Calculations on Cs2Se [#194] with DFT-PBE yield a calculated smallest direct gap of 1.863 eV. With DFT-r2SCAN, we obtain for TaTi3Si2Ge2 [Pmmm] (+1.5% uniaxial strain along [010]) a calculated band gap of 0.0 eV. With DFT-PBE, we obtain for Al2C3Hf5 [#166] (under biaxial strain of +1.5% in the (0001) plane) a strain normal to the (0001) plane of -0.775 %. Calculations on Ag2Se [#139] with PW91 yield a calculated band gap of 0.0 eV. In the lab, Ag2Se (P212121) shows a band gap of 0.2 eV (polycrystal). With MACE-MPA-0+D3(BJ) (machine-learned potential), we obtain for WMoS2Se2 [P-6m2] (+3.6% biaxial strain in the (0001) plane, other dimensions held) a lowest optical phonon at the zone centre (negative if imaginary) of 16.43 cm⁻¹. With DFT-PBEsol, we obtain for O6Si2Ti [#21] (pressurized to 4 GPa) a lattice constant a of 5.096 Å, a lattice constant b of 9.278 Å, a lattice constant c of 5.784 Å, a density of 2.429 g/cm³, a mean distance to the nearest neighbour of 1.631 Å and a shortest distance from Si to its first shell of neighbours of 1.606 Å. Calculations on B1-MoN [#225] with DFT-PBE yield a density of states within about 0.2 eV of the Fermi level of 0.859 states/eV per atom and a mean Fermi velocity of 5.914 10⁵ m/s. Calculations on cubic double perovskite AlO6SbSr2 (+2.25% axial strain in the [110] direction) with DFT-PBEsol yield a mean electron mass of 0.27 m_e. With DFT (LDA), we obtain for MoSSe [#186] (-0.8% axial strain in the [1-100] direction) a hole mass (harmonic mean over directions) of 0.823 m_e, an energy relative to the unstrained cell of 0.846 meV/atom and a uniaxial stress, positive in tension of -1.686 GPa. With DFT-PBEsol, we obtain for Mn3Ru3Ge2 [Amm2] a calculated band gap of 0.0 eV. Calculations on H2CdO2 [P-3m1] (-1.6% biaxial strain in the (0001) plane) with PBE+D3(BJ) yield an energy relative to the unstrained cell of 2.615 meV/atom and a mean in-plane stress, positive in tension of -2.351 GPa. Calculations on NbO6RuSr2 [#127] with MACE-MPA-0 (machine-learned potential) yield an energy of formation of -2.5 eV/atom. With DFT-PBEsol, we obtain for K2GeF6 [P-3m1] (+1.5% uniaxial strain along [0001], other dimensions held) a mean electron mass of 0.66 m_e. Calculations on CoAl [R-3m] with DFT (LDA) yield a density of states within about 0.2 eV of the Fermi level of 1.032 states/eV per atom, a mean Fermi velocity of 3.197 10⁵ m/s, a spin polarisation near the Fermi level of -13.02 % and a largest spin moment on one atom of 0.499 μB. With PET-MAD-S 1.6+D3(BJ) (machine-learned potential), we obtain for Mo2S2SeTe [#156] (+2% axial strain in the [11-20] direction) a volume of 20 Å³/atom. With PET-OMat-S (machine-learned potential), we obtain for ordered Ge1.5Sn1.5N4 [#174] a lowest optical phonon at the zone centre (negative if imaginary) of -143.2 cm⁻¹.